Simulation summary

With DFT-PBE, we obtain for SnGe₃HfSiAs₈ (Pm, No. 6) a density of 4.999 g/cm³, a mean distance to the nearest neighbour of 2.478 Å, a lattice constant a of 9.858 Å, a lattice constant b of 3.839 Å, a lattice constant c of 10.68 Å and a β of the conventional cell of 110.1 °.

Calculations on Si₃ZrO₈ (Cmmm, No. 65) with HSE06@PBE yield a calculated smallest direct gap of 3.354 eV.

With DFT-PBE, we obtain for rocksalt lead telluride (+0.75% [111] uniaxial strain) (remark: without LO-TO splitting) a highest zone-center phonon frequency of 25 cm-1. When unstrained PbTe (Fm-3m) is measured, the highest zone-centre phonon is 31.69 cm⁻¹ (300 K, zone-centre TO phonon).

With DFT (LDA), we obtain for Ba₂ZrTe₄ (barium zirconium telluride) (I4/mmm, No. 139) (biaxial ε∥ = -2.4%, (001) plane) (remark: doubtful) a density of states within about 0.2 eV of the Fermi level of 0.081 states/eV per atom.

With DFT-PBEsol, we obtain for ordered Ga₀.₂₅Al₀.₇₅Sb₀.₅As₀.₅ (Amm2, No. 38) a shear modulus (Hill average) of 33.81 GPa, a Young's modulus (Hill average) of 85.61 GPa, a Poisson's ratio (Hill average) of 0.266, a Vickers hardness (empirical estimate) of 5.105 GPa and a longitudinal speed of sound in a polycrystal of 4.933 km/s.

With MACE-MPA-0 (machine-learned potential), we obtain for BaCo₂CN (Fmmm, No. 69) a formation energy of -0.10 eV/atom.

Calculations on C₃Si₂ (R3m, No. 160) (biaxial ε∥ = -2%, (112̄0) plane) with DFT (LDA) yield a volume of 9.1 Å³/atom.

With AM05, we obtain for ordered W₀.₅Mo₀.₅N (Imm2, No. 44) ((010) biaxial strain, ε∥ = +1.6%, ε⊥ = 0) a density of states within about 0.2 eV of the Fermi level of 0.440 states/eV per atom.